Computed values

[rev-vdW-DF2] CdZnIn4Sn2As8 (P-4): volume = 28.1 Å³ per atom
[perturbation theory (r²SCAN)] Bi4Pb7Te13 (P-1), temperature: 600, bands: hse06, carriers: electrons, doping: 19: electronic permittivity, as AMSET was given it = 23.1
[DD-r²SCANH with spin-orbit coupling] WBSe3 (P3m1): excess of the least direct gap over the band gap by DD-r2SCANH = 0.20 eV
[Meep, on r²SCAN+U with the gap of HSE06] OTeTi (P2_13): wire-grid extinction ratio at 365 nm = 50.0 dB, wire-grid transmittance at 365 nm = 60 %
[strained cells' stresses (r²SCAN)] K2GaAlSn4 (Cc), temperature: 600, bands: hse06, carriers: holes, doping: 19: longitudinal modulus, as AMSET was given it = 78 GPa
[r2SCAN] GaLiMg (Pnma): formation energy = -0.21 eV per atom
[Eliashberg theory (on r²SCAN's linear response, with PBEsol's spin-orbit correction)] Al3NiTa2 (R-3m): Sommerfeld coefficient γ in r2SCAN, with any correction for spin-orbit coupling = 9.06 mJ/(mol K²), superconducting temperature by anisotropic Eliashberg theory in r2SCAN, with any correction for spin-orbit coupling = 0.0 K, electron-phonon coupling λ = 0.25, superconducting temperature by isotropic Eliashberg theory in r2SCAN, with any correction for spin-orbit coupling = 0.0 K, product of λ and the phonons' mean square energy in r2SCAN, with any correction for spin-orbit coupling = 147 meV², logarithmic mean energy of the phonons that couple = 19.2 meV
[r²SCAN+rVV10] Hg3S4Tl2 (C2/c): magnetic moment = 0.00 μB per atom
[r2SCAN] Al4As7Ga2LiSn (R3m): density = 4.21 g/cm³, energy above competing phases = 22 meV/atom, cohesive energy = 3.52 eV/atom
[r2SCAN] monoclinic dirubidium molybdate: highest vibration at Γ, without the longitudinal shift = 906 cm⁻¹, strongest Raman line between 120 and 400 cm⁻¹ = 316 cm⁻¹, scattering efficiency of the strongest Raman line between 120 and 400 cm⁻¹ = 57.2 10⁻⁹ per cm and steradian, share of the strongest Raman line between 120 and 400 cm⁻¹ in the spectrum's area = 20 %, scattering efficiency of all the Raman lines between 120 and 400 cm⁻¹, longitudinal ones aside = 130.1 10⁻⁹ per cm and steradian
[r²SCAN+U] Al2Ge2Ni2O9 (P-3c1): largest atomic moment = 1.66 μB, magnetisation = 0.00 T, lead of parallel spins over the best other order = -4 meV per magnetic atom
[Boltzmann equation in r²SCAN+U] Cu3GeO11Ta3 (R-3c), temperature: 300: mean lattice thermal conductivity at 300 K by the Boltzmann equation in r2SCAN+U = 2.18 W/(m K), lattice thermal conductivity in its worst direction at 300 K by the Boltzmann equation in r2SCAN+U = 2.12 W/(m K), ratio of the best direction's lattice thermal conductivity to the worst's at 300 K by the Boltzmann equation in r2SCAN+U = 1.08, mean width of the phonons, as a share of their frequency, at 300 K by the Boltzmann equation in r2SCAN+U = 3.20 %, share of the lattice thermal conductivity that is tunnelling between modes at 300 K by the Boltzmann equation in r2SCAN+U = 26.00 %
[r2SCAN] Ba2CuY (Cmcm): density = 4.16 g/cm³, cohesive energy = 3.06 eV/atom, states at Fermi level = 0.84 per eV per atom
[PBEsol] Se4Ti3 (P6_3/m): volume = 20.7 Å³ per atom
[a thermal average over PBEsol's bands (fitted to HSE06's)] AlCLi (F-43m), carriers: electrons: electrons' conductivity mass on HSE06's bands = 0.269 mₑ
[r2SCAN] Zn4As2Br3 (Pa-3): volume = 23.8 Å³ per atom
[linear response in r²SCAN] B2C2Li (Pnnm), spin-orbit: if heavy: electron-phonon coupling λ = 0.80
[r2SCAN] CsAuGe2Cl6 (Pa-3): density = 3.69 g/cm³, energy above competing phases = -4 meV/atom, cohesive energy = 3.15 eV/atom
[vdW-DF3-opt2] Ge3Nd2Se5Te5 (Pmn2_1): volume = 27.2 Å³ per atom
[r²SCAN with spin-orbit coupling, by independent particles and with the shift to G0W0's gap, where absorption reaches 1 per μm] Au3BrRb4 (Im-3m), gap: G0W0, wavelength: 589, thickness: 500: photon energy at which absorption reaches 1 per μm with spin-orbit coupling = 2.82 eV
[r2SCAN] CrB2 (P63/mmc): bulk modulus = 278 GPa; vs experiment: CrB2 (P6/mmm): bulk modulus 228 GPa
[r2SCAN] O17Ta2Zr6 (Ima2), temperature: 300: share of the heat-carrying phonons' scattering that is by four-phonon collisions at 300 K by the Boltzmann equation in r2SCAN = 4.9 %, free path beyond which half of the heat is carried at 300 K by the Boltzmann equation in r2SCAN = 13.5 nm
[r2SCAN] Te7Se2 (P2/c): magnetic moment = 0.00 μB per atom
[r²SCAN+rVV10] SrBiSb (Cmmm): magnetic moment = 0.00 μB per atom